With rSCAN, we obtain for PbTiBr6 (space group R3) a theoretical lowest direct bandgap of 1.608 eV.

Calculations on a (001) slab of alpha-cristobalite-like carbon dioxide (space group P4_12_12) (5.6 Å thin film) with DFT (PBE) yield a theoretical lowest direct bandgap of 5.529 eV.

With HSE06@PBE, we obtain for Si2AsP (space group Cm) a theoretical lowest direct bandgap of 1.277 eV.

With DFT (PBE), we obtain for a (100) film of Ga2PAs (about 8 Å thick ({11-20} on the underlying hexagonal axes), with Sb for the outermost As) a theoretical lowest direct bandgap of 1.703 eV.

With r2SCAN meta-GGA, we obtain for a (010) slab of GaAlIn4As6 (space group Cm) (12.6 Å thin film) a theoretical lowest direct bandgap of 1.078 eV.

Measurements on GeS (Pnma) find a smallest direct gap of 1.6 eV (single crystal, room-temperature absorption). With DFT-LDA, we obtain for orthorhombic GeS (space group Pnma) a theoretical lowest direct bandgap of 1.052 eV.

Calculations on a two-dimensional (2D) nanosheet of ordered WS0.5Se1.5 (space group Pmn2_1) (3 ML) with HSE06@PBE yield a theoretical lowest direct bandgap of 1.564 eV.

With optB88-vdW, we obtain for a two-dimensional (2D) nanosheet of ordered Hf0.5Zr0.5NCl (space group R3m) (1L) a theoretical lowest direct bandgap of 2.333 eV.

When BN (hexagonal (h-BN), P63/mmc) is measured, the smallest direct gap is 6.4 eV (film, 300 K, photocurrent spectroscopy). Calculations on the (110) surface of BN (space group F-43m) (3.8 Å film) with r2SCAN meta-GGA yield a theoretical lowest direct bandgap of 1.289 eV.

In the lab, bulk AgCuS (room-temperature orthorhombic (beta), Cmc21) shows a band gap of 0.9 eV (optical diffuse reflectance). Calculations on a (010) slab of AgCuS (silver copper sulfide) (space group Cmcm) (10.1 Å thin film) with HSE06 hybrid DFT yield a theoretical lowest direct bandgap of 1.896 eV.

Calculations on a (100) slab of AlIn2P2Sb (space group Imm2) (10.5 Å thin film) with r2SCAN meta-GGA yield a theoretical lowest direct bandgap of 1.272 eV.

With HSE03, we obtain for WCr2Si6 (space group C222) a theoretical lowest direct bandgap of 1.170 eV.

Calculations on the (100) surface of ZrHfSe4 (space group I-4m2) (5.3 Å film) with HSE06 hybrid DFT yield a theoretical lowest direct bandgap of 1.682 eV.

With vdW-DF2, we obtain for the (010) surface of SnGeO4 (space group Cmmm) (10.0 Å film) a theoretical lowest direct bandgap of 0.672 eV.

With DFT (PBE), we obtain for a (11-20) slab of PbCdSeTe (space group P3m1) (4.6 Å thin film) a theoretical lowest direct bandgap of 2.163 eV.

With DFT-LDA, we obtain for a (001) slab of AlSc2N3 (space group I4/mmm) (13.0 Å thin film) (remark: doubtful: the gap is so narrow that the bands may be crossed or inverted) a theoretical lowest direct bandgap of 0.015 eV.